Crystal; Space group; System; experimental value; Functional; Remark; Ionization potential (IP) [eV]
Ge3Si2C(100); Imm2, orthorhombic; 9.1 Å film; -; DFT (r2SCAN); -; 5.0
NaCl-type NaI(110); -; 9.1 Å film; NaI (Fm-3m): ionisation energy = 7.26 eV (photoelectric threshold); DFT (PBEsol); -; 5.7
In3AsSb2(100); I-4m2, tetragonal; 4.5 Å film; -; DFT (r2SCAN); -; 5.0
In4Te3S; -; 2D sheet; -; DFT (r2SCAN); doubtful; 5.7
α-GeS; -; 2D sheet, 1 layer; GeS (orthorhombic (GeS-type, Pnma)): ionisation energy = 5.7 eV (photoemission); PBE0@PBE; -; 5.7
InGaN2 (indium gallium nitride); P3m1, trigonal; (11-20) slab, 5.0 Å film; -; DFT-LDA; -; 5.6
ZrGeO4; I-4m2; (100) surface, 5.8 Å film; -; HSE06@PBE; -; 7.7
CrSiTe3; -; 2D sheet; -; DFT (PBE); -; 5.0
wurtzite MgSe(10-10); -; 11.0 Å film; -; PBE+D3(BJ); -; 6.2
pseudobrookite-type MgTi2O5(001); -; 15.0 Å film; -; DFT (PBEsol); -; 6.1
BiSbSTe2; R3m; sheet, 2 layers; -; PBE+D3(BJ); doubtful; 4.4
zinc-blende GaAs; F-43m; (110) surface, 10.2 Å film; ionisation energy = 5.49 eV ((110) face, photothreshold); HSE06@PBE; -; 5.3
brookite TiO2(010); -; 9.2 Å film; TiO2 (anatase, I41/amd): ionisation energy = 7.3 eV (valence band maximum relative to vacuum); PBEsol+U; -; 7.7
cubic Ca2Si(111); -; 12.4 Å film; -; DFT (r2SCAN); -; 2.9
TlNaF2; R-3m; (11-20) surface, 5.2 Å film; -; DFT-LDA; -; 4.9
MgZn2Te3; -; (100) film, about 11 Å thick ({110} on the underlying cubic axes), with Se for the outermost Te; -; DFT (PBEsol); -; 5.4
GeSiO4(100); Cmmm, orthorhombic; 15.3 Å film; -; DFT (PBE); -; 7.9
Si2N2O; Cmc21; (110) surface, 9.4 Å film; -; DFT (PBEsol); -; 6.7
rutile GeO2; P42/mnm; (101) surface, 4.8 Å film; -; DFT (PBE); -; 8.0
Sc5AlN6 (scandium aluminum nitride); C2/m, monoclinic; (100) slab, 6.7 Å film; -; PW91; -; 3.3
Mg2SnSiN4(100); I-4, tetragonal; 4.7 Å film; -; hybrid DFT (HSE06); -; 5.0
Ga4AlAs5 (gallium aluminum arsenide); Cm, monoclinic; (11-20) slab, 8.1 Å film; -; DFT (PBEsol); -; 5.1
Ba2AgSb (barium silver antimonide); Fm-3m, cubic; (110) slab, 11.6 Å film; -; PBE0@PBE; -; 3.2
zinc-blende ZnTe(110); -; 4.4 Å film; ionisation energy = 5.76 eV ((110) face); DFT (PBEsol); -; 5.4
PbBr2; R-3m; sheet, 3 layers; -; HSE06@PBE; -; 7.5
SiGe; P3m1; (11-20) surface, 7.9 Å film, hydrogen-capped; -; PBEsol0; -; 5.3
Pb2SnSe3 (lead tin selenide); I4/mmm, tetragonal; (100) slab, 4.3 Å film; -; hybrid DFT (HSE06); -; 5.1
strontianite (SrCO3); Pnma, orthorhombic; (001) slab, 12.7 Å film; -; PBE+D3; -; 4.4
trigonal YOF(0001); -; 12.5 Å film; -; DFT (PBEsol); -; 6.4
SrCaZn4P4 (strontium calcium zinc phosphide); C2/m, monoclinic; (010) slab, 6.0 Å film; -; r²SCAN+D3(BJ)-ATM; -; 4.2
fluorite-type BaCl2(111); -; 8.4 Å film; -; DFT (r2SCAN); -; 7.4
3R-GaSe; -; 2D sheet, 4 layers; GaSe (phase not stated): ionisation energy = 5.4 eV; PBE+D3(BJ); doubtful; 5.2